Simulation summary

r2SCAN predicts that In₂NP in P3m1 (+0.8% equibiaxial strain in (10-10)) has a mean density of states in a window of roughly ±0.2 eV centred on E_F of 0.100 states/eV per atom, an elastic strain energy of 1.177 meV/atom and a mean in-plane stress σ_∥ (positive = tensile) of 1.230 GPa.
PBE predicts that cubic vanadium monocarbide (external pressure of 3 GPa) has a mean density of states in a window of roughly ±0.2 eV centred on E_F of 0.557 states/eV per atom and a mean magnitude of the group velocity on the Fermi surface of 4.716 10⁵ m/s.
PBE gives Ga₄C in P-43m a mean density of states in a window of roughly ±0.2 eV centred on E_F of 0.332 states/eV per atom.
r2SCAN predicts that RuNi₃Si₄ in Pm (+1% equibiaxial strain in (001)) has a mean density of states in a window of roughly ±0.2 eV centred on E_F of 0.216 states/eV per atom.
PBE+D3(BJ) predicts that BiSe (bismuth monoselenide) in F-43m has a mean density of states in a window of roughly ±0.2 eV centred on E_F of 0.722 states/eV per atom, a mean magnitude of the group velocity on the Fermi surface of 6.268 10⁵ m/s and a total-energy difference E − E_P-3m1 of 468.4 meV/atom.
vdW-DF-cx predicts that CsNbSe3 in Pm-3m has a mean density of states in a window of roughly ±0.2 eV centred on E_F of 0.473 states/eV per atom, a Voigt–Reuss–Hill shear modulus of 37.77 GPa, a VRH-averaged elastic modulus E of 95.53 GPa, a stiffness matrix element C11 of 136.2 GPa, a stiffness matrix element C12 of 33.37 GPa and a stiffness matrix element C44 of 30.68 GPa.
PBE predicts that SnCdSe₂ in P4/mmm (uniaxial strain ε = +1.2% along [001]) has a mean density of states in a window of roughly ±0.2 eV centred on E_F of 0.203 states/eV per atom, an elastic strain energy of 1.098 meV/atom and a uniaxial stress (+ tensile, − compressive) of 1.120 GPa.
LDA predicts that PbHgS₂ in R-3m (cell parameters taken from CdHgS₂) has a mean density of states in a window of roughly ±0.2 eV centred on E_F of 0.187 states/eV per atom and a mean magnitude of the group velocity on the Fermi surface of 5.629 10⁵ m/s.
PBEsol predicts that TiGaSb in Fdd2 (+0.8% equibiaxial strain in (010)) has a mean density of states in a window of roughly ±0.2 eV centred on E_F of 0.380 states/eV per atom, an elastic strain energy of 0.903 meV/atom and a mean in-plane stress σ_∥ (positive = tensile) of 1.582 GPa.
r2SCAN predicts that VPtSi in F-43m (at 16 GPa) has a mean density of states in a window of roughly ±0.2 eV centred on E_F of 0.568 states/eV per atom, a mean magnitude of the group velocity on the Fermi surface of 1.980 10⁵ m/s, a spin polarization P close to the Fermi level of 100 % and a highest spin moment of any atom of 1.076 μ_B.
WC gives CoRh₂NiAl₄ in I4mm a mean density of states in a window of roughly ±0.2 eV centred on E_F of 0.444 states/eV per atom.
PW91 predicts that HfSnSe4 in P4/mmm (at 2 GPa) has a mean density of states in a window of roughly ±0.2 eV centred on E_F of 0.555 states/eV per atom.
revPBE predicts that RhCo₃ in Cmmm (-0.8% equibiaxial strain in (010)) has a mean density of states in a window of roughly ±0.2 eV centred on E_F of 1.280 states/eV per atom, a spin polarization P close to the Fermi level of -60.42 % and a highest spin moment of any atom of 1.839 μ_B.
PBE gives PtCu₃ in C2/m a mean density of states in a window of roughly ±0.2 eV centred on E_F of 0.361 states/eV per atom and a mean magnitude of the group velocity on the Fermi surface of 6.772 10⁵ m/s.
RPBE gives Zr₂Ni₂GeSi₃ in Pm a mean density of states in a window of roughly ±0.2 eV centred on E_F of 0.557 states/eV per atom.
PBE gives MoCo in R-3m (remark: not the ground state) a mean density of states in a window of roughly ±0.2 eV centred on E_F of 1.242 states/eV per atom, a mean magnitude of the group velocity on the Fermi surface of 4.144 10⁵ m/s, a spin polarization P close to the Fermi level of -8.29 %, a highest spin moment of any atom of 0.641 μ_B and a total-energy difference E − E_P4/mmm of 135.0 meV/atom.
PBEsol predicts that CuRuIrNi in F-43m (remark: doubtful) has a mean density of states in a window of roughly ±0.2 eV centred on E_F of 1.207 states/eV per atom.
LDA predicts that W (tungsten) has a mean density of states in a window of roughly ±0.2 eV centred on E_F of 0.469 states/eV per atom, a mean magnitude of the group velocity on the Fermi surface of 8.372 10⁵ m/s, a Voigt–Reuss–Hill shear modulus of 158.2 GPa, a VRH-averaged elastic modulus E of 410.3 GPa, a stiffness matrix element C11 of 563.9 GPa and a stiffness matrix element C12 of 221.7 GPa. Experiment gives it a shear modulus of 150 GPa (soft), a Young's modulus of 406 GPa (wire), a C11 of 522.39 GPa (cubic, single crystal, 297 K) and a C12 of 198 GPa (cubic, single crystal, 293 K).
PBEsol predicts that RuCo in R-3m (+1.12% shear strain between [11-20] and [0001]) (remark: not the ground state) has a mean density of states in a window of roughly ±0.2 eV centred on E_F of 1.379 states/eV per atom, a mean magnitude of the group velocity on the Fermi surface of 4.054 10⁵ m/s, a spin polarization P close to the Fermi level of -7.82 %, a highest spin moment of any atom of 0.918 μ_B, an elastic strain energy of 0.718 meV/atom and a shear stress of 1.701 GPa.
PBEsol predicts that ZrTaSi₄ in F222 (uniaxial strain ε = +2% along [001]) has a mean density of states in a window of roughly ±0.2 eV centred on E_F of 0.238 states/eV per atom, an elastic strain energy of 6.727 meV/atom and a uniaxial stress (+ tensile, − compressive) of 7.090 GPa.
r2SCAN+SOC predicts that L12 LaPb₃ (-1% equibiaxial strain in (001)) has a mean density of states in a window of roughly ±0.2 eV centred on E_F of 0.665 states/eV per atom and a mean in-plane stress σ_∥ (positive = tensile) of -0.576 GPa.
PBE predicts that a 2D sheet of TiMoSe₂Te₂ (cell parameters taken from WMoSe₂Te₂) has a mean density of states in a window of roughly ±0.2 eV centred on E_F of 0.615 states/eV per atom.
AM05 predicts that FePd (iron palladium) in Pm-3m (remark: not the ground state) has a mean density of states in a window of roughly ±0.2 eV centred on E_F of 1.537 states/eV per atom, a mean magnitude of the group velocity on the Fermi surface of 2.653 10⁵ m/s, a spin polarization P close to the Fermi level of -84.18 % and a highest spin moment of any atom of 3.036 μ_B. Measurements on FePd (CuAuI type, P4/mmm) find an ordered moment of 2.85 μB (for Fe).
PBEsol predicts that MgCu2 in Fd-3m has a mean density of states in a window of roughly ±0.2 eV centred on E_F of 0.411 states/eV per atom.
PBEsol gives Rh (rhodium metal) a mean density of states in a window of roughly ±0.2 eV centred on E_F of 1.313 states/eV per atom, a mean magnitude of the group velocity on the Fermi surface of 6.101 10⁵ m/s, a VRH-averaged elastic modulus E of 432.3 GPa, a stiffness matrix element C11 of 464.4 GPa, a stiffness matrix element C12 of 205.2 GPa and a stiffness matrix element C44 of 208.9 GPa. Experimentally, Rh (Fm-3m) has a Young's modulus of 378.54 GPa, a C11 of 413 GPa (single crystal), a C12 of 193.5 GPa (single crystal, 300 K) and a C44 of 184 GPa (single crystal).
PBE+D3 gives In (indium) in I4/mmm a mean density of states in a window of roughly ±0.2 eV centred on E_F of 0.441 states/eV per atom, a mean magnitude of the group velocity on the Fermi surface of 14.90 10⁵ m/s, a Voigt–Reuss–Hill shear modulus of 5.21 GPa, a VRH-averaged elastic modulus E of 14.98 GPa, a stiffness matrix element C11 of 46.75 GPa and a stiffness matrix element C12 of 34.19 GPa. Measurements on it find a shear modulus of 3.8 GPa (tetragonal), a Young's modulus of 11 GPa (face-centred tetragonal), a C11 of 45.2 GPa (tetragonal, single crystal) and a C12 of 40.06 GPa (tetragonal, single crystal, 300 K, adiabatic).
PBE gives GaBSb2 in P3m1 a mean density of states in a window of roughly ±0.2 eV centred on E_F of 0.097 states/eV per atom.
PBEsol gives NiSn in Pnma (uniaxial strain ε = -2.25% along [001]) a mean density of states in a window of roughly ±0.2 eV centred on E_F of 0.293 states/eV per atom, an elastic strain energy of 1.135 meV/atom and a uniaxial stress (+ tensile, − compressive) of -0.880 GPa.
r2SCAN predicts that RuMoNiSi₆ in I4mm (external pressure of 4.5 GPa) has a mean density of states in a window of roughly ±0.2 eV centred on E_F of 0.316 states/eV per atom.
PBE gives WC-type hafnium mononitride (external pressure of 5 GPa) a mean density of states in a window of roughly ±0.2 eV centred on E_F of 0.733 states/eV per atom.
r2SCAN predicts that RuFe in R-3m (remark: not the ground state) has a mean density of states in a window of roughly ±0.2 eV centred on E_F of 1.236 states/eV per atom, a mean magnitude of the group velocity on the Fermi surface of 3.668 10⁵ m/s, a spin polarization P close to the Fermi level of -8.46 % and a highest spin moment of any atom of 2.856 μ_B.
r2SCAN gives WTiS3Se in P3m1 (on the lattice of WSnS3Se) a mean density of states in a window of roughly ±0.2 eV centred on E_F of 0.348 states/eV per atom.